According to PBE+D3(BJ), MgO2Sn (space group I4mm, no. 107) has an average volume per atom of 17.0 Å^3/atom. According to PET-OMat-S (machine-learned potential), wurtzite aluminum antimonide (space group P6_3mc, no. 186) ((10-10) plane strained biaxially by +2%) has an average volume per atom of 31.1 Å^3/atom. Experimentally, unstrained AlSb (F-43m) has a volume of 28.86 Å³/atom (diffraction). At the DFT-PBEsol level, InN6Sc4Y (space group Amm2, no. 38) ((001) plane strained biaxially by -1.2%) shows an average volume per atom of 13.8 Å^3/atom. At the revPBE level, Co (cobalt) (space group Fm-3m, no. 225) shows an average volume per atom of 11.2 Å^3/atom. Measurements on Co (Fm-3m) find a volume of 11.13 Å³/atom (diffraction). At the PET-OMAD-S+D3(BJ) (machine-learned potential) level, Sb2Se2Te (space group R-3m, no. 166) ((0001) plane strained biaxially by +1%) shows an average volume per atom of 26.5 Å^3/atom. Measurements on unstrained Sb2Se2Te (R3m) find a volume of 28.79 Å³/atom (diffraction). At the DFT-r2SCAN level, N3NbV2 (space group P-6, no. 174) ((0001) plane strained biaxially by +2.25%) shows an average volume per atom of 10.5 Å^3/atom. According to GFN1-xTB (tight binding), HfN4V3 (space group R-3m, no. 166) (remark: doubtful: it relaxed to a cell whose proportions differ from the given one's by over 8%) has an average volume per atom of 8.6 Å^3/atom. At the DFT-PBE level, hexagonal LaCl3 (space group P63/m) shows an average volume per atom of 27.3 Å^3/atom. At the DFT (LDA) level, CMgSeSn (space group R3m, no. 160) (-2.4% [11-20] uniaxial strain) shows an average volume per atom of 21.2 Å^3/atom. According to MACE-MPA-0 (machine-learned potential), GeO6Pb2 (space group C2, no. 5) has an average volume per atom of 13.8 Å^3/atom. At the PET-OMAD-S (machine-learned potential) level, C5Si4Zr (space group R3m, no. 160) shows an average volume per atom of 11.4 Å^3/atom. At the DFT (LDA) level, MgPb2S2Se (space group Immm, no. 71) ((001) plane strained biaxially by -3.6%) shows an average volume per atom of 22.1 Å^3/atom. At the DFT-PBE level, HfN3NbZr (space group Imm2, no. 44) (-2% [100] uniaxial strain) shows an average volume per atom of 11.5 Å^3/atom. According to DFT-PBE, C2Ge2NbSi3 (space group Amm2, no. 38) has an average volume per atom of 16.1 Å^3/atom. According to MACE-MPA-0+D3(BJ) (machine-learned potential), paraelectric lithium niobate has an average volume per atom of 10.9 Å^3/atom. As measured, it has a volume of 10.29 Å³/atom (diffraction). According to DFT-PBEsol, BaO6PbRu2 (space group I-42m, no. 121) has an average volume per atom of 12.4 Å^3/atom. At the DFT-PBEsol level, Fe2Ni3Pt3 (space group P4mm, no. 99) shows an average volume per atom of 12.6 Å^3/atom. According to DFT-PBEsol, akimotoite (MgSiO3) (space group R-3) (-3% biaxial strain in the (0001) plane) has an average volume per atom of 8.5 Å^3/atom. Measurements on unstrained MgSiO3 (R-3) find a volume of 8.75 Å³/atom (diffraction). At the MACE-MPA-0 (machine-learned potential) level, BaO9Ta2Y2 (space group I4/mmm, no. 139) (4 GPa) shows an average volume per atom of 13.7 Å^3/atom. At the DFT (LDA) level, Hf2O6PbSr (space group P4/mmm, no. 123) (3 GPa) shows an average volume per atom of 13.3 Å^3/atom. At the DFT-PBE level, HfGe2TiO8 (space group C222) shows an average volume per atom of 12.0 Å^3/atom. According to PET-OMat-S (machine-learned potential), MoN4Nb2Zr (space group Cm, no. 8) has an average volume per atom of 11.2 Å^3/atom. At the DFT-PBEsol level, MgZnO2 (space group Pmn21) (at 10 GPa) shows an average volume per atom of 11.1 Å^3/atom. At the BLYP level, NiPtSi2Ti2 (space group Pmn2_1, no. 31) ((010) plane strained biaxially by -1.5%) shows an average volume per atom of 14.6 Å^3/atom. According to PET-OMat-S (machine-learned potential), LaPbAlNbO6 (space group F-43m) (-1% biaxial strain in the (111) plane) has an average volume per atom of 12.4 Å^3/atom. At the DFT-PBE level, GeHfO6Si (space group P2, no. 3) shows an average volume per atom of 18.7 Å^3/atom. At the SevenNet-l3i5 (machine-learned potential) level, CoNiSi2 (space group Pmn2_1, no. 31) (remark: doubtful: it relaxed to a cell whose proportions differ from the given one's by over 8%) shows an average volume per atom of 11.9 Å^3/atom. At the DFT-r2SCAN level, 2H-silicon carbide (wurtzite-type initial configuration) shows an average volume per atom of 10.3 Å^3/atom. In experiments on it, the volume is 10.34 Å³/atom (diffraction). According to DFT-PBEsol, HgTe3Zn2 (space group P3m1, no. 156) has an average volume per atom of 30.1 Å^3/atom. According to DFT-PBE, Ba2NbO6Y (space group P4/mmm, no. 123) has an average volume per atom of 15.5 Å^3/atom. In experiments on Ba2NbO6Y (Fm-3m), the volume is 14.99 Å³/atom (diffraction). At the PET-MAD-S 1.6 (machine-learned potential) level, Li2S4ScTa (space group P2/m, no. 10) (-1.5% [010] uniaxial strain) shows an average volume per atom of 16.7 Å^3/atom. According to DFT-PBE, MoN2Ti (space group P-6m2, no. 187) has an average volume per atom of 10.0 Å^3/atom.